1. MgCd₃S₂Se₂ [Fmm2]: PBEsol (remark: doubtful) total (electronic + ionic) dielectric constant 9.4
2. LuZrGe4 [Pm]: r2SCAN mean atomic volume 19.1 A^3/atom
3. orthorhombic silicon(IV) sulfide: rev-vdW-DF2 (remark: without LO-TO splitting) top zone-centre optical mode 600 1/cm [experiment: highest zone-centre phonon = 630 cm⁻¹ (bulk chain structure of edge-sharing tetrahedra, Raman)]
4. Hg₂AsI₂ [P1̄]: LDA theoretical minimum direct band gap 1.514 eV
5. CaB2SiS6 [P1]: PBEsol mean atomic volume 17.7 A^3/atom
6. Na₄SiCN₄ [C2/m]: PBEsol formation energy -0.29 eV atom⁻¹
7. Y₃Lu₃WO₁₂ [R3]: PBEsol mean atomic volume 12.9 A^3/atom
8. SrGeV₂O₈ [P3̄]: PBEsol mean high-frequency relative permittivity 3.914, orientationally averaged refractive index in the long-wavelength limit 1.978, Δn (n_e − n_o) -0.082, lowest optical phonon frequency at Γ (imaginary shown as negative) 52.47 1/cm
9. B₂NP [P4̄m2], at 2 GPa: HSE06 unit-cell parameter a 2.876 Å, c-axis lattice parameter 4.116 Å, density 3.248 g/cm³, average nearest-neighbor distance 1.722 Å, shortest P nearest-neighbour distance 1.879 Å, longest P–X distance (X = first-shell neighbor) 1.879 Å
10. MgPb3S4 [P3m1]: HSE06 density 5.114 g/cm³, average nearest-neighbor distance 2.653 Å, unit-cell parameter a 4.125 Å, c-axis lattice parameter 17.06 Å, mean bond length between the Pb site and its 4 nearest neighbours 2.874 Å
11. RbCsZnO2 [I4mm]: r2SCAN formation energy -1.39 eV atom⁻¹
12. CaO2 [C2/c], +3% uniaxial strain along [010], other dimensions held: r²SCAN+D4 strain energy 5.776 meV atom⁻¹, uniaxial stress (+ tensile, − compressive) 4.950 GPa
13. Tl2PtBr5Cl [I4mm]: r2SCAN formation energy -0.86 eV atom⁻¹
14. chalcopyrite beryllium silicon nitride [I4̄2d], -1% biaxial strain in the (110) plane: r2SCAN (remark: without LO-TO splitting) top zone-centre optical mode 918 1/cm
15. ordered CdS₀.₂₅Se₀.₇₅ [Pm], +0.8% biaxial strain in the (001) plane: Stillinger-Weber (force field) lowest optical phonon frequency at Γ (imaginary shown as negative) 76.31 1/cm
16. CdZn₄STe₄ [I4̄], on the lattice of MgZn4STe4: r2SCAN total (electronic + ionic) dielectric constant 10.6
17. PbNi₂Sn₂O₇ [I4/mmm]: SevenNet-0 (machine-learned potential) (remark: not the ground state) lowest optical phonon frequency at Γ (imaginary shown as negative) -69.90 1/cm
18. Li₂Cu₂TiS₄ [I4̄2m]: PBEsol harmonic mean of the directional hole effective masses 0.864 m0, G_H 18.68 GPa, polycrystalline Young's modulus (Hill) 49.30 GPa, elastic stiffness coefficient c11 97.52 GPa, elastic stiffness coefficient c12 29.91 GPa
19. MgGeAsP [I2₁2₁2₁]: r2SCAN formation energy -0.38 eV atom⁻¹
20. Ga₅Al₂P₃Sb₄ [R3m]: PET-OMAD-S (machine-learned potential) (remark: without LO-TO splitting) top zone-centre optical mode 420 1/cm
21. CaYZn [I4mm]: HSE06 formation energy -0.17 eV atom⁻¹
22. Ca₂LaNbO₆ [R3], +2% biaxial strain in the (0001) plane: PBEsol lowest optical phonon frequency at Γ (imaginary shown as negative) 131.5 1/cm, mean high-frequency relative permittivity 4.555, orientationally averaged refractive index in the long-wavelength limit 2.134, Δn (n_e − n_o) -0.068
23. barium magnesium tetrafluoride [Cmcm]: PBEsol formation energy -3.71 eV atom⁻¹
24. potassium tellurate(IV) [Cc]: HISS theoretical bandgap energy 4.99 eV
25. LuNi₄Ga [F4̄3m]: PBEsol (remark: without LO-TO splitting) top zone-centre optical mode 361 1/cm
26. SrMg2P2 [I4/mmm]: HSE06 theoretical bandgap energy 1.25 eV
27. A15 trivanadium silicide, +1.6% uniaxial strain along [111]: HSE06 lowest optical phonon frequency at Γ (imaginary shown as negative) -425.4 1/cm
28. Cs₂Na₃LiAsP [Pm]: CAM-B3LYP theoretical bandgap energy 3.35 eV
29. ScAuGe [F4̄3m], -0.8% uniaxial strain along [111]: LDA mean atomic volume 19.2 A^3/atom [experiment: unstrained ScAuGe (P63mc): volume = 18.34 Å³/atom (diffraction)]
30. Hf₂NbCN₂ [I4mm]: HSE12s+SOC DOS near E_F (about ±0.2 eV) 0.256 states/eV per atom
31. TaSiP [P4/nmm]: r2SCAN lowest optical phonon frequency at Γ (imaginary shown as negative) 98.50 1/cm
32. W₃MoS₃Se₅ [P3m1], at 1.5 GPa: r²SCAN+D3(BJ) unit-cell parameter a 3.233 Å, c-axis lattice parameter 25.11 Å, density 8.320 g/cm³, average nearest-neighbor distance 2.462 Å, shortest W nearest-neighbour distance 2.409 Å, longest W–X distance (X = first-shell neighbor) 2.520 Å